| Formula | Symmetry | Case | Method | Remark | Result | experimental value |
|---|---|---|---|---|---|---|
| Al2CuW | P4/mmm | - | LAK | - | mean atomic volume 14.2 A^3/atom | - |
| SeZn | I4/m | - | DFT (r2SCAN) | - | mean atomic volume 27.0 A^3/atom | SeZn (F-43m): volume 22.76 Å³/atom (diffraction) |
| CPb2SiSn4 | I-4 | - | SevenNet-l3i5 (machine-learned potential) | - | ΔEf 0.50 eV atom⁻¹ | - |
| Cu3GaZr2 | R-3m | - | r2SCAN+D3(BJ)-ATM | - | mean density of states in a window of roughly ±0.2 eV centred on EF 0.643 states/eV per atom; degree of spin polarisation around EF 9.66 %; largest atomic spin magnetic moment 0.837 μB | - |
| AlO4Ta | Cmmm | - | PET-OMAD-S (machine-learned potential) | - | mean atomic volume 10.3 A^3/atom | AlO4Ta (C2/m): volume 11.73 Å³/atom (diffraction) |
| Ge2Li3NaSe8Zn2 | P1 | - | DFT-PBEsol | - | density 4.117 g/cm^3; mean NN distance 2.430 Å; lattice parameter along the a axis 6.574 Å; b-axis lattice constant 6.827 Å; c 8.551 Å; average nearest-neighbor distance around Li (CN = 4) 2.557 Å | - |
| CGePbSi8Sn | P1 | - | SevenNet-l3i5 (machine-learned potential) | - | mean atomic volume 21.1 A^3/atom | - |
| AuPtTiZn | I-4m2 | - | DFT (LDA) | - | mean density of states in a window of roughly ±0.2 eV centred on EF 0.731 states/eV per atom; mean Fermi speed 4.038 10⁵ m/s | - |
| GaPtV | F-43m | - | DFT-PBEsol | - | lowest ω_opt(Γ) (< 0 if imaginary) 205.4 cm⁻¹; average lattice thermal conductivity at 300 K 24.51 W m-1 K-1; mean phonon thermal conductivity κph at 300 K, excluding phonon-isotope scattering 24.84 W m-1 K-1 | - |
| CdMg2O4Zn | P-4m2 | pressurized to 6 GPa | DFT (r2SCAN) | - | lattice parameter along the a axis 3.261 Å; c 9.261 Å; density 4.898 g/cm^3; mean NN distance 1.973 Å; smallest first-neighbour distance of magnesium 1.942 Å; maximum first-shell Mg–neighbour separation r_max 1.942 Å | - |
| CSc2Zn | P63/mmc | - | PET-OMat-S (machine-learned potential) | - | elastic tensor component C44 24.87 GPa; νH 0.275; isotropic aggregate VP 5.508 km/s; transverse acoustic velocity vT in polycrystalline form 3.067 km/s; Debye temperature (elastic) 392.5 K | - |
| In2Na2SeTe3 | C2 | - | DFT-PBEsol | without LO-TO splitting | maximum zone-center phonon frequency (no LO-TO splitting) 200 cm⁻¹ | - |
| Pb6STe5 | P-3m1 | - | DFT (LDA) | doubtful | electron effective mass m* 0.11 m_e | - |
| AlBi2Ga | I-42d | - | DFT (r2SCAN) | - | lattice parameter along the a axis 6.362 Å; c 12.73 Å; density 6.637 g/cm^3; mean NN distance 2.752 Å; average nearest-neighbor distance around Bi (CN = 4) 2.755 Å | - |
| half-Heusler BiNiY | - | pressurized to 8 GPa | PET-MAD-S 1.6 (machine-learned potential) | - | mean atomic volume 20.7 A^3/atom | - |
| HfPtS6Zr | P3m1 | biaxially strained by +0.75% in the (0001) plane | HSE06+D3(BJ) | without LO-TO splitting | maximum zone-center phonon frequency (no LO-TO splitting) 371 cm⁻¹ | - |